HfPtS4 [C2/m], free-standing 2D crystal, 2 monolayers; HSE06@PBE; computed smallest direct gap: 2.046 eV
Al2GaPAs2 [Imm2]; PBE; computed smallest direct gap: 1.547 eV
Ga2AlN3 [P3m1], (11-20) surface, 9.5 Å film; PBEsol; computed smallest direct gap: 1.933 eV [measured: Ga2AlN3 (alloy, P63mc): band gap 4.09 eV (film, photoluminescence peak)]
CaI2 [Pnnm], (001) slab, 6.8 Å thick film; LDA; computed smallest direct gap: 3.173 eV
rhombohedral CsGeCl3, (11-20) slab, 11.6 Å thick film; HSE06@PBE; computed smallest direct gap: 3.630 eV
Ca2Cl3Br [P-6m2], (11-20) slab, 4.7 Å thick film; PBE0@PBE; computed smallest direct gap: 6.723 eV
MgHgZn2S4 [P3m1], (11-20) slab, 5.9 Å thick film; HSE06@PBE; computed smallest direct gap: 3.245 eV
TiS3 [P21/m], free-standing 2D crystal, 3 monolayers; rVV10; computed smallest direct gap: 0.320 eV [measured: TiS3 (P21/m): optical gap 1.07 eV (at an unstated temperature, from the photocurrent's spectrum, on interconnected ribbons)]
cuprite (Cu2O); r2SCAN+rVV10; computed smallest direct gap: 0.659 eV [measured: band gap 2.1 eV (direct)]
InGaAsP [P3m1]; PBE0@PBE; computed smallest direct gap: 1.362 eV
chalcopyrite CuAlTe2; PBEsol; computed smallest direct gap: 1.146 eV [measured: band gap 2.06 eV (approximate)]
GaAlAs2 [Cm], (010) slab, 4.0 Å thick film; HSE06@PBE; computed smallest direct gap: 2.610 eV
CaF2, (010) thin film, thickness ~7 Å, Cl replacing the outermost F atoms; HSEsol; computed smallest direct gap: 7.507 eV
RbAuI3 [C2/m], (100) surface, 5.9 Å film; HSE06@PBE; computed smallest direct gap: 1.411 eV
RuGeS [Pmn21], (100) slab, 7.4 Å thick film; PBE0@PBE; computed smallest direct gap: 0.450 eV
GaBSb2 [R3m], (11-20) slab, 8.0 Å thick film; PBEsol; computed smallest direct gap: 0.674 eV
InGa2Al2As5 [R3m]; LDA (remark: doubtful: the gap is so narrow that the bands may be crossed or inverted); computed smallest direct gap: 0.077 eV
Ag2LiCl2Br [P3m1]; PBE; computed smallest direct gap: 1.817 eV
HfZrO4 [I41/a], (110) slab, 7.1 Å thick film; WC; computed smallest direct gap: 3.563 eV
2H-SnS2 [P-3m1]; PBE0@PBE; computed smallest direct gap: 2.826 eV [measured: smallest direct gap 2.88 eV (optical measurement)]
W2MoSi6 [C222]; HSEsol; computed smallest direct gap: 0.969 eV
In2SeS [R3m], free-standing 2D crystal, 1L nanosheet; PBE0@PBE; computed smallest direct gap: 3.289 eV
InGaS2 [P3m1], free-standing 2D crystal, 2 monolayers; HSE06; computed smallest direct gap: 2.424 eV
MgZnO2 [P3m1], (11-20) slab, 4.9 Å thick film; HSE06@PBE; computed smallest direct gap: 3.943 eV [measured: MgZnO2 (alloy, P63mc): band gap 4.5 eV (film)]
SnSiO4 [C2221]; PBEsol; computed smallest direct gap: 2.985 eV
orthorhombic tridymite (SiO2) [C2221]; HSE06@PBE; computed smallest direct gap: 7.447 eV [measured: SiO2 (P42/mnm): optical gap 8.75 eV (single crystal, 290 K, optical absorption threshold)]
Pb5S3Te2 [R-3m], (11-20) surface, 8.6 Å film; LDA; computed smallest direct gap: 1.112 eV
rocksalt CsCl [Fm-3m], (001) slab, 10.3 Å thick film; PBE+D3; computed smallest direct gap: 4.944 eV [measured: bulk CsCl (Pm-3m): band gap 8.3 eV]
orthorhombic GeS [Pnma], free-standing 2D crystal, 3 monolayers; r²SCAN; computed smallest direct gap: 1.627 eV [measured: bulk GeS (Pnma): smallest direct gap 1.7 eV (single crystal, 20 K, photoreflectance)]
rucklidgeite (PbBi2Te4), free-standing 2D crystal, 1L nanosheet; vdW-DF-cx; computed smallest direct gap: 1.281 eV
Cd2ZnSSe2 [I-4m2], (100) slab, 8.4 Å thick film; HSE06@PBE; computed smallest direct gap: 2.369 eV
AlCl3 [C2/m]; r2SCAN+rVV10; computed smallest direct gap: 5.814 eV